DFT results

MgO: MgO with 1 C, 1 O and 3 H added, and 1 Mg removed, in charge state +1, structure 36ec1d was studied in PBEsol, where its energy relative to the starting structure equals 0.33 eV.
Within r2SCAN+rVV10, ordered TiTa0.5Nb0.5 (112) [Immm] is found to have a surface energy per unit area of 2.34 J/m^2.
Within r2SCAN+rVV10, sodium calcium bismuth chloride (NaCaBiCl6) [P312] is found to have a largest principal effective mass of holes of 1.27 m₀, a separation ΔE between the top valence band and the next lower band at the hole band edge of 0.63 eV, a minimum energy separation to the next conduction band for states near the CBM of 0.11 eV and a smallest separation ΔE_min to the next band for near-edge hole states of 0.54 eV.
SrPd2P2 [P4/nmm] was studied in r2SCAN meta-GGA, where its magnetic moment per atom equals 0.00 μ_B/atom.
Within r2SCAN meta-GGA, RbInMo2O8 (rubidium indium molybdate) [P-3m1] is found to have a mean atomic volume of 18.8 A^3/atom. Measurements on it find a volume of 18.62 Å³/atom (diffraction).
calcium tin sulfide (CaSnS2) [P21/c] was studied in r2SCAN+rVV10, where its density equals 3.84 g/cc, its formation energy with respect to competing phases equals 61 meV per atom and its E_coh per atom equals 4.40 eV/atom.
N2S2Tb2Ti [I4/mmm] was studied in r2SCAN meta-GGA, where its mean atomic volume equals 15.8 A^3/atom.
Within r2SCAN+rVV10, barium hafnium sulfide (Ba2HfS4) [I4/mmm] is found to have a formation energy per atom of -2.26 eV/atom.